First-principles data

monoclinic Lu$_4$Nb$_3$VO$_{16}$ (space group C2)
functional: an optimally tuned hybrid with spin-orbit coupling
calculated bandgap: 4.9 eV

monoclinic BiO$_2$ (space group C2/c)
functional: G0W0 with spin-orbit coupling
calculated bandgap: 2.5 eV
expt.: optical gap 2.0 eV (at an unstated temperature)

NbMo5 (space group P-3m1)
functional: r2SCAN
calculated bandgap: 0.0 eV

trigonal ordered In$_{0.5}$Ga$_{1.5}$Se$_3$ (space group P3$_1$)
functional: r2SCAN
calculated bandgap: 1.3 eV

AgHg₂AsBr₂ (space group No. 122)
functional: r2SCAN+rVV10
calculated bandgap: 0.7 eV

monoclinic Na$_2$ZnGeO$_4$ (space group Pc)
functional: G0W0 with spin-orbit coupling
calculated bandgap: 5.7 eV

CuHgAlS3 (space group Pmm2)
functional: HSE06
calculated bandgap: 0.9 eV

monoclinic Tl$_4$SrV$_2$O$_8$ (space group C2)
functional: G0W0 with spin-orbit coupling
calculated bandgap: 3.9 eV

RbHgGeF6 (space group I4/mmm)
functional: HSE06
calculated bandgap: 5.1 eV

Ra2SiO4 (space group Pnma)
functional: r2SCAN
calculated bandgap: 4.9 eV

monoclinic InSbBr$_6$ (space group C2)
functional: DD-RSH-CAM with spin-orbit coupling
calculated bandgap: 3.6 eV

orthorhombic Cs$_2$GeP$_2$ (space group Ibam)
functional: HSE06
calculated bandgap: 1.9 eV

Sr2HfZrO6 (space group P21/m)
functional: GW (G₀W₀@r2SCAN)
calculated bandgap: 6.2 eV

Ta2Ni3S8 (space group Pbam)
functional: an optimally tuned hybrid with spin-orbit coupling
calculated bandgap: 1.1 eV

monoclinic BaGe(AsO$_4$)$_2$ (space group C2/m)
functional: HSE06
calculated bandgap: 5.1 eV

orthorhombic Zr(SeO$_3$)F$_2$ (space group Pnma)
functional: HSE06
calculated bandgap: 5.5 eV

LiCdBSe3 (space group Cc)
functional: r2SCAN+rVV10
calculated bandgap: 2.7 eV

orthorhombic Nd$_2$TiO$_2$Se$_3$ (space group C222$_1$)
functional: HSE06
remark: 4f levels left out
calculated bandgap: 1.1 eV

tetragonal Ni$_2$VS$_4$ (space group I-42m)
functional: PBEsol
calculated bandgap: 0.0 eV

ZnAsP (space group I212121)
functional: HSE06
calculated bandgap: 1.2 eV

ZnInPS (space group Pmn21)
functional: DD-r2SCANH with spin-orbit coupling
calculated bandgap: 1.8 eV

Th2SiO6 (space group C2)
functional: HSE06
calculated bandgap: 6.3 eV

rhombohedral AgScS$_2$ (space group R3m)
functional: DD-r2SCANH with spin-orbit coupling
calculated bandgap: 2.3 eV

HfTiCl4 (space group Pmmn)
functional: HSE06
calculated bandgap: 1.2 eV